cubic ScCoTe(111) surface in F-43m, non-spin-polarized; r²SCAN (remark: may be polar); surface formation energy: 1.41 J/m²
ScNbO4 in I41/a; r²SCAN; ΔEf: -3.33 eV atom⁻¹
monoclinic Mg₃Te₂Se in Cc; r²SCAN+rVV10; bulk elastic modulus: 42 GPa
LiY2AlO in P4/mmm, (001) surface; r²SCAN; surface formation energy: 1.28 J/m²
Ca4MgO5 in C2/m; derived from DFT (r²SCAN); starting DFT (r2SCAN) gap for G0W0: 4.47 eV
hexagonal AsF₅ in P6₃/mmc; r²SCAN+rVV10; ΔEf: -2.24 eV atom⁻¹
cubic IrCr₂ in Fd-3m; r²SCAN; bulk elastic modulus: 310 GPa
monoclinic Ti₂CrF₉ in C2; r²SCAN+U (remark: not an altermagnet); spin polarisation of the current along its most favourable direction: 0.00 %; maximum altermagnetic splitting ΔE_max: 0.00 eV; mean altermagnetic spin-splitting energy ⟨ΔE⟩: 0.000 eV
Fe21Al2B6 in Fm-3m; r²SCAN; atomic volume: 10.5 Å³ per atom
defect chalcopyrite CdIn2Te4 in I-4; HSE06+D3; atomic volume: 33.5 Å³ per atom; vs lab value: volume 34.10 Å³/atom (diffraction)
triclinic C₄H₂ON₃ClF₆ in P-1; r²SCAN+D4; computed Eg: 3.50 eV
chalcopyrite MgSiP₂ in I-42d; diffusion Monte Carlo on cohesion (with LDA's fixed nodes); diffusion Monte Carlo cohesive energy: 3.76 eV atom⁻¹